crystal & symmetry & case & theory & remark & result & experiment \\
\hline
Hf3 Sc1 & - & (0001) thin film, t ≈ 10 Å, outermost Hf atoms replaced with Zr & DFT (PBE) & - & calculated band gap Eg 0.00 eV & - \\
monoclinic Ge3 S2 Se2 Sn1 & Pm & - & rVV10 & - & unit-cell edge length a 4.505 angstrom; b-axis length 7.827 angstrom; lattice parameter c 11.16 angstrom & - \\
cubic ordered Zn0.25Cd0.75O & Pm-3m & - & MACE-MPA-0 (machine-learned potential) & - & cell volume per atom 12.9 Å³ per atom & - \\
orthorhombic ordered Mo0.75W0.25S2 & Imm2 & neutral S vacancy (site 3 of 4), 24-atom simulation cell, with respect to the elemental phases & optB88-vdW & doubtful: it includes the strain energy of another functional's geometry & formation enthalpy 3.25 eV & - \\
CdZnSSe & P3m1 & (11-20) surface, 6.1 Å film & DFT (PBE) & - & surface energy per unit area 0.22 J/m^2 & - \\
trigonal Ni2 Pt1 Si6 & P-3m1 & - & DFT (r2SCAN) & doubtful: it includes the strain energy of another functional's geometry & formation enthalpy -0.34 eV per atom & - \\
monoclinic Mo1 Nb2 S10 W2 & Cm & - & rVV10 & - & mean density of states in a window of roughly ±0.4 eV centred on EF 0.389 states/eV per atom & - \\
orthorhombic Co1 Mn1 P1 & Pnma & (010) surface plane, 3.4 Å thick & DFT (PBE) & - & mean density of states in a window of roughly ±0.2 eV centred on EF 0.843 states/eV per atom; DOS spin polarization near EF -17.61 %; maximum site-projected spin moment 2.927 μB & - \\
monoclinic Al1 As6 Ga3 In2 & Cm & - & DFT (PBEsol) & - & cell volume per atom 24.4 Å³ per atom & - \\
rhombohedral Cd1 Pb3 Se2 Te2 & R-3m & - & DFT (PBEsol) & - & unit-cell edge length a 4.368 angstrom; lattice parameter c 42.45 angstrom & - \\
SrZn2Sb2 & P-3m1 & (11-20) surface, 6.8 Å film & DFT (PBEsol) & - & calculated minimum direct energy gap 0.628 eV & bulk SrZn2Sb2 (P-3m1): band gap 0.27 eV (polycrystal, thermal gap from the Seebeck maximum) \\
Br1 Ge2 I1 P2 Sn2 & - & 2D sheet & DFT (r2SCAN) & doubtful & E_vac − E_CBM 4.22 eV & - \\
Lu2YN3 & Immm & neutral Y-on-Lu antisite, 30-atom cell & DFT (PBE) & - & mean radial displacement of the defect's first coordination shell (positive outward) 0.026 angstrom; maximum atomic displacement in the host lattice 0.027 angstrom & - \\
trigonal Cd1 S3 Zn2 & P3m1 & neutral Cd vacancy (site 1 of 2), 36-atom simulation cell, with respect to the elemental phases & WC & doubtful: it includes the strain energy of another functional's geometry & formation enthalpy 3.90 eV & - \\
trigonal Al1 As3 Ga2 & P3m1 & (11-20) surface plane, 8.0 Å thick & WC & doubtful: it includes the strain energy of another functional's geometry & surface energy per unit area 0.75 J/m^2 & - \\
tetragonal Al1 Nb1 Ru2 & P4/mmm & (110) surface plane, 6.6 Å thick & DFT (PBE) & - & WF 4.63 eV & - \\